DFT results

Calculations on spinel MgIn2S4 with PBEsol (remark: without LO-TO splitting) yield a maximum zone-center phonon frequency (no LO-TO splitting) of 346 cm⁻¹. With MACE-MPA-0+D3(BJ) (machine-learned potential), we obtain for wurtzite MgTe (ε_biax = +1.5% in the (0001) plane) a minimum optical phonon frequency ω_min at the Γ point (imaginary modes negative) of 32.93 cm⁻¹. With PBE+U, we obtain for tetragonal Rb3CrF6 [I4/mmm] a magnetic moment of 0.30 μB per atom. Calculations on LiF (ε_biax = +1% in the (001) plane) with PBE yield a volume of 8.5 A^3/atom. Measurements on unstrained LiF (Fm-3m) find a volume of 8.17 Å³/atom (diffraction).